Calculated properties

Within HSE, N8ReSi5 in P1, triclinic (close pair) is found to have a computed largest eigenvalue gap in the neighborhood of the Fermi level of 1.709 eV and a computed energy separation between the highest filled and lowest empty states of 1.709 eV.
Sn substituting for Bi in GdBi2O4Cl in P4/mmm (under -3% of biaxial strain in the (001) plane, 25% Sn) was studied in HSE (remark: doubtful: the run may have ended in a false, metastable or unconverged electronic or spin state), where its computed largest eigenvalue gap in the neighborhood of the Fermi level equals 0.791 eV, its computed energy separation between the highest filled and lowest empty states equals 0.000 eV and its total magnetic moment per cell equals 13.89 Bohr magnetons. Experiment gives undoped GdBi2O4Cl (P4/mmm) a band gap of 2.34 eV (powder, diffuse reflectance).
Bi2Ge3O9 in P63/m, hexagonal was studied in M06-2X, where its computed largest eigenvalue gap in the neighborhood of the Fermi level equals 7.675 eV and its computed energy separation between the highest filled and lowest empty states equals 7.675 eV.
HfS8TiZr2 in P-3m1, trigonal was studied in DD-r2SCANH, where its computed largest eigenvalue gap in the neighborhood of the Fermi level equals 1.214 eV and its computed energy separation between the highest filled and lowest empty states equals 1.214 eV.
Within MS-PBEl, Al5As8Ga3 in Pm, monoclinic is found to have a computed largest eigenvalue gap in the neighborhood of the Fermi level of 1.684 eV and a computed energy separation between the highest filled and lowest empty states of 1.684 eV.
Within r2SCAN+rVV10, a neutral potassium vacancy in AlKS2 in C2, monoclinic (32-atom cell) is found to have a computed largest eigenvalue gap in the neighborhood of the Fermi level of 3.917 eV and a computed energy separation between the highest filled and lowest empty states of 0.000 eV.
Calcium at the magnesium position (4-fold site) in Mg2S5TeZn4 in P3, trigonal (1 in 6) was studied in HSE, where its computed largest eigenvalue gap in the neighborhood of the Fermi level equals 3.317 eV and its computed energy separation between the highest filled and lowest empty states equals 3.317 eV.
A neutral oxygen vacancy (site 6 of 8) in HfO8Sn3 in Cm, monoclinic (36-atom cell) was studied in HSE, where its computed largest eigenvalue gap in the neighborhood of the Fermi level equals 2.466 eV and its computed energy separation between the highest filled and lowest empty states equals 2.466 eV.
Within rev-vdW-DF2, Sn substituting for Ge (site 2 of 2) in Ge2Si5 in I-4m2 (12.5% Sn) is found to have a computed largest eigenvalue gap in the neighborhood of the Fermi level of 0.463 eV and a computed energy separation between the highest filled and lowest empty states of 0.463 eV.
Magnesium at the indium position in AlAs5Ga2In2 in I-4m2, tetragonal (1 in 6) was studied in LDA, where its computed largest eigenvalue gap in the neighborhood of the Fermi level equals 0.278 eV and its computed energy separation between the highest filled and lowest empty states equals 0.000 eV.
A neutral Au vacancy (site 1 of 2) in AuI in C2/m (32-atom cell) was studied in rev-vdW-DF2, where its computed largest eigenvalue gap in the neighborhood of the Fermi level equals 1.303 eV and its computed energy separation between the highest filled and lowest empty states equals 0.000 eV.
Within HSE, Cd3S4Zn in P3m1, trigonal is found to have a computed largest eigenvalue gap in the neighborhood of the Fermi level of 2.269 eV and a computed energy separation between the highest filled and lowest empty states of 2.269 eV.